Simulation summary

Compound  Space group  System  experiment  Method  Remark  Atomic volume [Å³/atom]
ordered GaP₀.₂As₀.₈  R3m, No. 160  ε_biax = +1.5% in the (0001) plane  -  r2SCAN meta-GGA  -  23
Pd₂Pt  I4/mmm, No. 139  -1% uniaxial deformation along [100]  -  DFT (PBE)  -  15
MoTeO₄  Cmmm, No. 65  -  -  DFT (PBEsol)  -  13
PtNa₂C₂  P3̄m1, No. 164  -  -  optB88-vdW  -  18
MnSiSb2  P3m1  -  -  DFT-LDA  -  25
ZrGe₂  Fddd, No. 70  -  ZrGe2 (Cmcm): volume 17.78 Å³/atom (diffraction)  PET-OMAD-S (machine-learned potential)  -  18
rock-salt SrTe  Fm-3m  -0.8% biaxial strain in the (001) plane  -  MACE-MPA-0 (machine-learned potential)  -  37
In₄Ag₃Sb  Pm, No. 6  -  -  DFT (PBE)  -  24
Mo₂V₂Ge₃Si₅  Amm2, No. 38  -  -  r2SCAN meta-GGA  -  14
WSn₂SiO₈  R3m, No. 160  -  -  DFT (PBEsol)  -  27
ordered W₀.₅Mo₀.₅S₂  P6̄m2, No. 187  under 6 GPa pressure  -  GFN1-xTB (tight binding)  -  16
ordered AlSe₀.₇₅S₀.₂₅  P3m1, No. 156  -  -  PBE+D3(BJ)  -  24
CdHgZn2S4  P3m1  +1% biaxial strain in the (0001) plane  -  PET-OMAD-S (machine-learned potential)  -  22
Cr₂V₈O₁₅F₅  Amm2, No. 38  -  -  PBE+U  -  11
SnCdP₂  R3m, No. 160  -  -  PET-MAD-S 1.6 (machine-learned potential)  -  26
cubic SnBaO₃  Pm3̄m, No. 221  -  volume 13.87 Å³/atom (diffraction)  LAK  -  14
In₃P₂As  Cm, No. 8  -  -  DFT (PBE)  -  28
MnO  I4̄m2, No. 119  -  MnO (Fm-3m): volume 10.98 Å³/atom (diffraction)  SevenNet-0 (machine-learned potential)  doubtful: it relaxed to a cell whose proportions differ from the given one's by over 8%  14
PbCa₃Se₄  Pmmm, No. 47  -  -  SCAN  -  27
AlInCO  P6₃mc, No. 186  -  -  DFT (PBEsol)  -  12
Hf₅C₂N₃  R3̄m, No. 166  ε_biax = -4.5% in the (0001) plane  -  SevenNet-l3i5 (machine-learned potential)  -  11
Ga₃In₂SbAs₄  R3m, No. 160  -  -  DFT (PBE)  -  28
SnAgLi₂  F4̄3m, No. 216  under 20 GPa pressure  SnAgLi2 (F-43m) at ambient pressure: volume 17.58 Å³/atom (diffraction)  TPSS  -  14
hexagonal close-packed Y  -  -  volume 33.79 Å³/atom (diffraction)  MEAM (force field)  -  33